We ran DFT (PBEsol) on CuAu-ordered Ga0.5Al0.5N in P-4m2 and found that its a-axis length is 3.142 Å, its cell length c is 4.423 Å, its calculated density is 4.744 g/cc and its average nearest-neighbor distance ⟨d_NN⟩ is 1.908 Å.
We ran DFT (PBE) on monoclinic BaSb2 in P2_1/m (+1.5% [010] uniaxial strain) and found that its a-axis length is 5.225 Å, its unit-cell edge length b is 4.527 Å, its cell length c is 9.466 Å, its calculated density is 5.763 g/cc, its average nearest-neighbor distance ⟨d_NN⟩ is 3.158 Å and its shortest Ba nearest-neighbour distance is 3.555 Å.
When trigonal InGa3Al2N6 in P3m1 (-2.4% isotropic strain within the (0001) plane) is calculated with DFT (PBE), the a-axis length is 3.165 Å, the cell length c is 16.08 Å, the calculated density is 5.500 g/cc, the average nearest-neighbor distance ⟨d_NN⟩ is 1.938 Å, the shortest N nearest-neighbour distance is 1.896 Å and the maximum first-shell bond length around nitrogen is 2.189 Å.
We ran DFT (PBE) on rhombohedral CoNi2Cu in R3m (-2.4% [11-20] uniaxial strain) and found that its a-axis length is 2.500 Å, its cell length c is 24.84 Å, its calculated density is 9.044 g/cc, its average nearest-neighbor distance ⟨d_NN⟩ is 2.437 Å, its shortest Ni nearest-neighbour distance is 2.437 Å and its maximum first-shell bond length around nickel is 2.541 Å.
When Ge5SiN8 in F-43m is calculated with DFT (PBE), the a-axis length is 8.225 Å, the calculated density is 6.008 g/cc, the average nearest-neighbor distance ⟨d_NN⟩ is 1.899 Å, the shortest N nearest-neighbour distance is 1.828 Å and the maximum first-shell bond length around nitrogen is 2.030 Å.
We ran DFT (PBEsol) on antiperovskite tetracobalt nitride (+1.6% [111] uniaxial strain) and found that its a-axis length is 3.676 Å, its calculated density is 8.352 g/cc, its average nearest-neighbor distance ⟨d_NN⟩ is 1.986 Å, its shortest N nearest-neighbour distance is 1.838 Å, its maximum first-shell bond length around nitrogen is 1.838 Å and its mean lateral strain ε_lat is -0.539 %. Experimentally, unstrained Co4N (Pm-3m) has a = 3.738 Å.
When K2Cd3Te4 in P-43m (at 1 GPa) is calculated with DFT (PBEsol), the a-axis length is 6.949 Å, the calculated density is 4.582 g/cc and the average nearest-neighbor distance ⟨d_NN⟩ is 2.977 Å. As measured, K2Cd3Te4 (orthorhombic) at ambient pressure has a density of 4.93 g/cm³ (193 K, calculated from X-ray cell).
When rhombohedral ordered Ge1.5Si1.5N4 in R3 (-1.6% isotropic strain within the (0001) plane) is calculated with DFT-LDA, the a-axis length is 9.192 Å, the cell length c is 5.786 Å, the calculated density is 4.874 g/cc, the average nearest-neighbor distance ⟨d_NN⟩ is 1.746 Å, the shortest Si nearest-neighbour distance is 1.717 Å and the maximum first-shell bond length around silicon is 1.758 Å.